We ran PBE+D3(BJ) on ordered Ge$_{0.5}$Si$_{2.5}$N$_4$ (No. 166) ((0001) in-plane biaxial strain of +2.4%) and found that its calculated smallest direct gap is 1.974 eV. When Sr2MgWO6 (I4/m) (+0.8% uniaxial strain along [001]) is calculated with HSE06@PBE, the calculated smallest direct gap is 4.878 eV. When unstrained Sr2MgWO6 (I4/m) is measured, the band gap is 3.6 eV (powder, diffuse reflectance). We ran LDA on alpha-stannous pyrophosphate ((001) in-plane biaxial strain of -1%) and found that its calculated smallest direct gap is 3.168 eV. We ran PBE on ordered W$_{0.25}$Mo$_{0.75}$Se$_2$ (No. 25) (strained +2.4% in shear between [100] and [010]) and found that its calculated smallest direct gap is 1.060 eV. We ran GW (G₀W₀@PBE) on cubic cesium lead chloride and found that its calculated smallest direct gap is 3.195 eV. When InAlPAs (No. 25) is calculated with SCAN, the calculated smallest direct gap is 1.512 eV. We ran GLLB-SC on ordered Cd$_{0.5}$Zn$_{0.5}$Se (No. 115) and found that its calculated smallest direct gap is 1.744 eV. Measurements on Cd0.5Zn0.5Se (alloy, F-43m) find a band gap of 2.1 eV (experimental value quoted from Adachi's 2009 compilation). When MgCdS2 (R3m) (-1.5% biaxial strain in the (10-10) plane) is calculated with GLLB-SC, the calculated smallest direct gap is 3.586 eV.